DFT results

DFT-LDA gives ordered Cd0.5Zn0.5S (#156) ((0001) in-plane biaxial strain of -2%) a volume of 20.9 Å³ per atom.
r2SCAN meta-GGA gives NiYGeSi (#63) a volume of 16.8 Å³ per atom.
r2SCAN meta-GGA gives MoAl5 (P321) a volume of 15.1 Å³ per atom. When it is measured, the volume is 15.45 Å³/atom (diffraction).
r2SCAN meta-GGA predicts that Zr5Hf2C3N4 (#160) (under 8 GPa pressure) has a volume of 12.0 Å³ per atom.